First-principles data

TiV2MoO6 (space group R3), -2.4% biaxial strain in the (11-20) plane by r2SCAN+rVV10 (remark: doubtful) → total magnetic moment per atom 0.20 μ_B/atom
TiVCo2Sb2 (space group P-4m2) by MS0 → total magnetic moment per atom 0.17 μ_B/atom
CoNiCu2 (space group I-4m2) by DFT-PBEsol → total magnetic moment per atom 0.53 μ_B/atom
BaVF6 (space group R-3m) by TASK → total magnetic moment per atom 0.12 μ_B/atom
MnAg8 (space group I4/mmm) by DFT-HSE06 (remark: not the ground state) → total magnetic moment per atom 0.53 μ_B/atom
VSn2S5Se (space group P3m1) by DFT (LDA) → total magnetic moment per atom 0.11 μ_B/atom
TiN (titanium mononitride) (space group P-6m2) by TPSS (remark: doubtful) → total magnetic moment per atom 0.23 μ_B/atom
PrRuSi (space group P4/nmm), cell parameters taken from PrCoSi by DFT-r2SCAN (remark: 4f moments left out) → total magnetic moment per atom 0.00 μ_B/atom
CoCuPd8 (space group Cmmm) by vdW-DF → total magnetic moment per atom 0.40 μ_B/atom
A15 iron (space group Pm-3n), biaxially strained by -1.2% in the (001) plane by PBEsol+SOC (remark: doubtful: the result may owe much to the strain of another method's geometry) → total magnetic moment per atom 2.25 μ_B/atom; vs experimental value: unstrained Fe (α, bcc): saturation moment per atom = 2.2 μB (low temperature)
FeIr3 (space group P4/mmm) by PBEsol+SOC → total magnetic moment per atom 0.00 μ_B/atom
L12 Fe3Ga by DFT-PBEsol → total magnetic moment per atom 1.71 μ_B/atom
spinel nickel germanate, 16 GPa by optB88-vdW+U → total magnetic moment per atom 0.57 μ_B/atom
L12 FePt3 (space group Pm-3m), biaxially strained by -0.8% in the (001) plane by r2SCAN+rVV10 (remark: not the ground state) → total magnetic moment per atom 1.18 μ_B/atom; vs experimental value: unstrained Fe0.25Pt0.75 (alloy, Fm-3m): saturation moment per atom = 0.94 μB (4.2 K, magnetization)
CuAu-I-type PtMn, biaxially strained by +0.75% in the (110) plane by DFT-r2SCAN → total magnetic moment per atom 0.00 μ_B/atom
CeCuOS (space group P4/nmm) by DFT (LDA) → total magnetic moment per atom 0.24 μ_B/atom